Computed values

* BaAu2O4 (I41/a), start: r²SCAN: GW (G₀W₀@r2SCAN) theoretical band gap 3.15 eV
* WBSe3 (P-3m1): r2SCAN+rVV10 volume 18.9 Å³ per atom
* hexagonal Sb2Te: r2SCAN+D4 volume 31.0 Å³ per atom
* LiIn2PTe2 (I-4m2), temperature: 300: Boltzmann equation in the hybrid HSE06 mean lattice thermal conductivity at 300 K by the Boltzmann equation in HSE06 8.81 W/(m K), lattice thermal conductivity in its worst direction at 300 K by the Boltzmann equation in HSE06 3.47 W/(m K), ratio of the best direction's lattice thermal conductivity to the worst's at 300 K by the Boltzmann equation in HSE06 3.31, mean width of the phonons, as a share of their frequency, at 300 K by the Boltzmann equation in HSE06 0.82 %, share of the lattice thermal conductivity that is tunnelling between modes at 300 K by the Boltzmann equation in HSE06 0.63 %
* LiBeSb (R3m), (11-20) face: r2SCAN+rVV10 surface energy 0.89 J/m²
* In2Sb2B3N3Te6 (P3): rev-vdW-DF2 density 5.59 g/cm³
* Re2OsAl2 (I4/mmm): DFT-r2SCAN formation energy -0.36 eV per atom
* HfSn(BO3)2 (P-1), temperature: 300: DFT-r2SCAN lattice thermal conductivity in r2SCAN at 300 K in the best direction 2.75 W/(m K), mean lattice thermal conductivity with one isotope of each element at 300 K by the Boltzmann equation in r2SCAN 2.08 W/(m K), share of the heat-carrying phonons' scattering that is by four-phonon collisions at 300 K by the Boltzmann equation in r2SCAN 15.2 %, free path beyond which half of the heat is carried at 300 K by the Boltzmann equation in r2SCAN 14.1 nm, lattice thermal conductivity along a at 300 K by the Boltzmann equation in r2SCAN 2.23 W/(m K), lattice thermal conductivity along b at 300 K by the Boltzmann equation in r2SCAN 2.52 W/(m K)
* CoAuO2 (Pna21): r2SCAN+U largest atomic moment 2.75 μB, magnetisation 0.00 T, lead of parallel spins over the best other order -162 meV per magnetic atom
* IrTe2 (C2/m): r2SCAN, from the optical spectrum plasma energy of the free electrons 1.53 eV [experiment: IrTe2 (P-3m1): plasma energy = 4.84 eV (single crystal, in the basal plane, 300 K, reflectance)]
* Hf2ZrO3 (P-62m): DFT-r2SCAN bulk modulus 218 GPa
* CdInGaSnP4 (P222), temperature: 300: Boltzmann equation in r2SCAN+rVV10 mean lattice thermal conductivity in r2SCAN with dispersion forces at 300 K 26.0 W/(m K), lattice thermal conductivity in its worst direction at 300 K by the Boltzmann equation in r2SCAN 24.88 W/(m K), ratio of the best direction's lattice thermal conductivity to the worst's at 300 K by the Boltzmann equation in r2SCAN 1.07, mean width of the phonons, as a share of their frequency, at 300 K by the Boltzmann equation in r2SCAN 0.32 %, share of the lattice thermal conductivity that is tunnelling between modes at 300 K by the Boltzmann equation in r2SCAN 0.15 %